Task: estimate the r2SCAN result for NaBSe2 (space group Pmna).
Answer: atomic volume 26.1 A^3/atom

Task: estimate the r2SCAN result for LaMn2Ir4Si2 (space group I4/mmm).
Answer: site magnetic moment (max.) 3.77 μ_B, saturation magnetization 0.00 T, Fermi-level spin polarization magnitude 0.0 % and energy gain of the FM state over the most stable alternative spin configuration -89.6 meV per magnetic atom

Task: estimate the Boltzmann equation in PET-MAD, on a structure that the potential relaxed and DFT didn't result for PdCs2O2 (space group Immm) (temperature: 300).
Answer: mean phonon thermal conductivity κ_ph at 300 K from the Peierls-Boltzmann equation with a learned interatomic potential 4.69 W/m-K, MLIP-BTE lattice thermal conductivity κ_L in the best-conducting direction at 300 K 12.03 W/m-K, lattice thermal conductivity along the least conductive direction at 300 K (BTE, machine-learned potential) 0.74 W/m-K, ratio of κ_L along the most conductive direction to that along the least conductive at 300 K (Boltzmann transport, ML interatomic potential) 16.16, Tr(κ_L)/3 of the isotope-pure crystal at 300 K from the phonon Boltzmann equation with an ML interatomic potential 4.74 W/m-K and average phonon linewidth as a percentage of frequency at 300 K from a BTE calculation with a machine learning potential (MLP) 4.1 %

Task: estimate the r2SCAN+rVV10 result for LiLuHgTe3 (space group R3m).
Answer: E_f -0.96 eV/atom

Task: estimate the PBE result for lead hafnium oxide (PbHfO3) (space group Pnma).
Answer: crystallographic density D_x 10.12 g cm⁻³, ΔE vs. competing phases 15 meV atom⁻¹ and cohesive energy (E_coh) 6.25 eV/atom

Q: What does r2SCAN give for HgNi (space group Pm-3m)?
A: The B_0 is 142 GPa.

Measurements on LaPO4 (P21/c) find an optical gap of 8.0 eV (host exciton creation energy near 10 K).
Q: What does DD-r2SCANH with spin-orbit coupling give for lanthanum orthophosphate (LaPO4) (space group I4_1/amd)?
A: The calculated bandgap is 9.10 eV.

Q: What does r2SCAN give for ThGe (space group Fm-3m)?
A: The E_f is -0.91 eV/atom.

Q: What does r2SCAN+rVV10 give for ReBe3ZnN5 (space group P2_1)?
A: The atomic volume is 9.5 A^3/atom.

Q: What does r2SCAN give for NpLuO4 (space group P4/mmm)?
A: The atomic volume is 12.2 A^3/atom.

Task: estimate the PBE0 result for GaLiCs2F6 (space group P-3m1).
Answer: calculated E_g^dir 9.40 eV, crystallographic density D_x 4.31 g cm⁻³ and ΔE vs. competing phases -1 meV atom⁻¹

Q: What does PBE give for RuSc2B6 (space group Pmma)?
A: The E_f is -0.76 eV/atom.

Task: estimate the HSE06 result for TlThF5 (space group Amm2).
Answer: total magnetic moment per atom 0.00 Bohr magnetons per atom

Q: What does PBE give for Ca7As3 (space group P63mc)?
A: The crystallographic density D_x is 2.80 g cm⁻³, the ΔE vs. competing phases is 46 meV atom⁻¹ and the cohesive energy (E_coh) is 3.07 eV/atom.

Q: What does HSEsol give for ZnMg3Se4 (space group Pm)?
A: The calculated bandgap is 3.13 eV.

Q: What does PBE give for Ni2W5Ta3 (space group P4mm)?
A: The atomic volume is 15.7 A^3/atom.

Q: What does HSEsol give for AlCsTe2 (space group C2/c)?
A: The atomic volume is 40.0 A^3/atom.

Q: What does PBE give for RbSiBO4 (space group P31c)?
A: The calculated bandgap is 5.39 eV.

Task: estimate the r2SCAN result for Al7Rh6 (space group R-3m).
Answer: crystallographic density D_x 7.37 g cm⁻³, ΔE vs. competing phases 23 meV atom⁻¹, cohesive energy (E_coh) 5.52 eV/atom and electronic density of states at the Fermi level N(E_F) 0.22 per eV per atom

Task: estimate the PBE result for K2TiTe3 (space group Cmc21).
Answer: atomic volume 38.7 A^3/atom

Q: What does r2SCAN give for HgHo3N (space group Cmcm) (remark: 4f levels left out)?
A: The mean binding energy of fluorine atoms occupying interstitial voids is 5.21 eV/atom, the relative volume change on filling with fluorine is 6.5 %, the number of F atoms inserted per formula unit is 1, the energy above competing phases after full F insertion is 167 meV atom⁻¹ and the avg. E_bind of F inserted into the host is 5.21 eV.

Q: What does r2SCAN with independent particles and r2SCAN's gap give for rock-salt strontium monotelluride (gap: own, wavelength: 450, thickness: 500)?
A: The spread in the absorption edge across light polarizations is 0.00 eV, the α(450 nm) is 0.00 per μm, the theoretical maximum solar cell efficiency for a film 500 nm thick is 4.0 % and the IPA optical dielectric constant is 5.60.

Task: estimate the r2SCAN result for Mn2NaAsS (space group I4_1md).
Answer: total magnetic moment per atom 0.00 Bohr magnetons per atom

Task: estimate the PBEsol+DMFT at 600 K, paramagnetic result for MnKS2 (space group I-4m2) (kelvin: 600).
Answer: paramagnetic DFT+DMFT gap 0.0 eV, maximum persistent local magnetic moment along one axis in the paramagnetic state (DMFT) 4.0 μ_B and largest DMFT instantaneous local moment m_inst along the spin quantisation axis 4.15 μ_B